First-principles data

At the PBE level, sodium indate (NaInO₂) (I4̄2d) shows a ΔE_f of -1.51 eV/atom.

According to r2SCAN, ordered Cs₀.₅Li₀.₅PO₃ (P1) has a ΔE_f of -2.44 eV/atom.

According to r2SCAN, CaMgAgAu (F-43m) has a ΔE_f of -0.47 eV/atom.

According to r²SCAN+U, Ag₃Co₂F₇ (P1̄) has a ΔE_f of -1.74 eV/atom.

According to r2SCAN, Ti2N (Pnma) has a ΔE_f of -1.44 eV/atom. Measurements on Ti2N (P42/mnm) find a formation enthalpy of -397.4 kJ/mol (handbook value quoted as experimental).

At the r²SCAN+U level, LiV₂SiO₆ (C2) shows a ΔE_f of -2.63 eV/atom.

At the r2SCAN level, PbHfF7 (P1) shows a ΔE_f of -3.23 eV/atom.

According to r2SCAN, LiNi₂O₄ (Imma) has a ΔE_f of -1.34 eV/atom.

At the r2SCAN level, TmPtP (P-6m2) shows a ΔE_f of -1.50 eV/atom.

According to r2SCAN, VNi2Be (P4/mmm) has a ΔE_f of -0.34 eV/atom.

According to HSEsol, TlGaSe2 (I-4m2) has a ΔE_f of -0.60 eV/atom.

At the r2SCAN level, KCu₂F₇ (I4/mmm) shows a ΔE_f of -1.85 eV/atom.